Compound & Symmetry & System & Theory & Remark & Result & lab value \\
\hline
rubidium sodium beryllium fluoride (Rb₃NaBe₂F₈) & P-3m1 & n-type conduction & r²SCAN + spin-orbit coupling & - & highest power factor over relaxation time (300 K) 3.0 ×10¹⁰ W/(m K² s); highest power factor over relaxation time (600 K) 8.5 ×10¹⁰ W/(m K² s); highest power factor over relaxation time (900 K) 16 ×10¹⁰ W/(m K² s) & - \\
lanthanum indium sulfide (La₅InS₈) & I-4 & - & DFT (r2SCAN) & - & mean longitudinal polar phonon 31 meV & - \\
platinum tin selenide (Pt₂SnSe₆) & C2/m & - & r²SCAN+rVV10 & - & rms displacement along one axis at 298 K (Pt) 0.076 Å; rms displacement along one axis at 298 K (Sn) 0.096 Å; rms displacement along one axis at 298 K (Se) 0.089 Å & - \\
sodium lithium indium fluoride (Na₃Li₃In₂F₁₂) & Ia-3d & absolute temperature 300 K & DFT (r2SCAN) & - & frequency below which heat is carried (50%) 36 cm-1; frequency below which heat is carried (90%) 403 cm-1 & - \\
hafnium zirconium sulfide (HfZr₃S₈) & R-3m & - & r²SCAN + spin-orbit coupling & The undoped crystal's own electrons and holes change the coefficient by 10 μV/K or more up to 10¹⁸ per cm³ at 900 K, and the second set's often at heavier doping and lower temperature too. Those values hang on the gap, and on giving electrons and holes the same relaxation time. r2SCAN usually makes a gap too narrow. HSE06 gives these bands a gap of 1.60 eV & undoped Seebeck coefficient (600 K) -212 μV/K; undoped Seebeck coefficient (900 K) -143 μV/K & - \\
Sr₆ScAl(BO₃)₆ & R-3 & hole transport & HSE06 + spin-orbit coupling & The holes are so heavy that they may hop rather than move in bands, which the calculation assumes & Seebeck coefficient at 900 K (doping 1e+18 per cm³) 870 μV/K; Seebeck coefficient at 900 K (doping 1e+19 per cm³) 672 μV/K; Seebeck coefficient at 900 K (doping 1e+20 per cm³) 473 μV/K; Seebeck coefficient at 900 K (doping 1e+21 per cm³) 274 μV/K & - \\
Ca2InSbO6 & C2/m & - & DFT (r2SCAN) & has imaginary modes & most imaginary phonon frequency -134 cm-1; highest phonon frequency 763 cm-1; highest longitudinal phonon frequency at gamma 763 cm-1 & - \\
Cu₂In₂SeS₃ & C2 & absolute temperature 300 K & DFT (r2SCAN) & - & median free path (heat carriers) 190 nm; median speed (heat carriers) 2.3 km/s; median lifetime (heat carriers) 82 ps & - \\
GSO (Gd₂SiO₅) & - & absolute temperature 300 K & DFT (r2SCAN) & - & median free path (heat carriers) 11 nm; median speed (heat carriers) 2.7 km/s; median lifetime (heat carriers) 3.9 ps & - \\
Rb2AgIrCl6 & Fm-3m & - & r²SCAN+rVV10 & has imaginary modes; without LO-TO splitting & highest zone-center phonon 345 cm⁻¹ & - \\
tantalum nickel selenide (Ta₂NiSe₇) & C2/m & hole transport & HSE06 + spin-orbit coupling & - & highest power factor over relaxation time (300 K) 3.3 ×10¹⁰ W/(m K² s); highest power factor over relaxation time (600 K) 6.4 ×10¹⁰ W/(m K² s); highest power factor over relaxation time (900 K) 8.6 ×10¹⁰ W/(m K² s) & - \\
CuBSeS & I2₁2₁2₁ & - & r²SCAN + spin-orbit coupling & - & undoped carriers of each sign (900 K) 1.8e+15 per cm³ & - \\
MgMoO₄·H₂O & P-1 & - & DFT (r2SCAN) & - & highest phonon frequency 3670 cm-1; highest longitudinal phonon frequency at gamma 3670 cm-1; mean phonon frequency 678 cm-1; Debye temperature of the mean phonon frequency 1300 K; widest phonon gap 1920 cm-1; zero point energy 126.0 meV/atom & - \\
In₃PO₄ & P6₃ & - & DFT (r2SCAN) & - & largest shear thickness coupling k2 0.1 %; largest clamped film e31f 0.08 C/m²; largest harvesting figure 0.04 GPa & - \\
ZrTi₂Ni₂Pd₂As₄ & Pm & - & r²SCAN + spin-orbit coupling & The undoped crystal's own electrons and holes change the coefficient by 10 μV/K or more up to 10²⁰ per cm³ at 300 K, up to 10²¹ at 600 K and up to 10²¹ at 900 K, and the second set's often at heavier doping and lower temperature too. Those values, of which some even have their sign reversed, hang on the overlap, and on giving electrons and holes the same relaxation time. r2SCAN can close a real gap & undoped Seebeck coefficient (best conducting, 300 K) 6 μV/K; undoped Seebeck coefficient (best conducting, 600 K) 25 μV/K; undoped Seebeck coefficient (best conducting, 900 K) 37 μV/K; undoped Seebeck coefficient (second, 300 K) -25 μV/K; undoped Seebeck coefficient (second, 600 K) -19 μV/K; undoped Seebeck coefficient (second, 900 K) -13 μV/K & - \\
sodium terbium oxide (NaTbO₂) & I4₁/amd & - & DFT (r2SCAN) & 4f levels left out & energy above hull 0.0 meV/atom; density 6.46 g/cm³ & - \\
Sc₇BCl₁₂ & R3 & absolute temperature 300 K & DFT (r2SCAN) & - & frequency below which heat is carried in 100 nm grains (50%) 52 cm-1; frequency below which heat is carried in 100 nm grains (90%) 123 cm-1 & - \\
hexagonal InGaO₃ & P6₃/mmc & absolute temperature 300 K & DFT (r2SCAN) & - & lattice thermal conductivity 23 W/(m K); isotopically pure lattice thermal conductivity 23 W/(m K); lattice thermal conductivity in 100 nm grains 11 W/(m K); lattice thermal diffusivity 8.4 mm²/s; isochoric heat capacity 2.77 MJ/(m³ K); heat capacity weighted anharmonic linewidth percent of frequency 1.6 & - \\
PbCl2-type ThS₂ & - & absolute temperature 600 K & DFT (r2SCAN) & - & lattice thermal conductivity within one 100 nm grain (a) 1.2 W/(m K); lattice thermal conductivity within one 100 nm grain (b) 1.2 W/(m K); lattice thermal conductivity within one 100 nm grain (c) 0.98 W/(m K) & - \\
zincblende MgTe & - & - & DFT (r2SCAN) & - & band edge's slope at 300 K (valence edge at a fixed lattice) 0.48 meV/K; band edge's zero point shift (valence edge at a fixed lattice) 70 meV; band edge's shift at 300 K (valence edge at a fixed lattice) 180 meV & - \\
intermetallic CaPdPb & P-62m & - & DFT (r2SCAN) & - & plasma energy 3.7 eV; root mean square Fermi speed 0.51 ×10⁶ m/s; states of both spins at Fermi level 0.48 per eV per atom; electron phonon coupling lambda 0.47; transport electron phonon coupling 0.53; phonon energy below which half of the transport coupling lies 8.2 meV & - \\
Zn2SiO4 & I-42m & - & DFT (r2SCAN) & - & static dielectric constant 6.5 & Zn2SiO4 (R-3): static permittivity 6.6 (polycrystal, millimetre-wave dielectric measurement) \\
calcium hafnium tin oxide (Ca₂HfSnO₆) & P2₁/c & - & DFT (r2SCAN) & - & rms displacement at 298 K (Ca, a) 0.080 Å; rms displacement at 298 K (Ca, b) 0.078 Å; rms displacement at 298 K (Ca, c) 0.086 Å; rms displacement at 298 K (Hf, a) 0.056 Å; rms displacement at 298 K (Hf, b) 0.054 Å; rms displacement at 298 K (Hf, c) 0.056 Å & - \\
BaYCuSeS2 & Cmcm & - & DFT (r2SCAN) & - & static dielectric constant 14.8 & - \\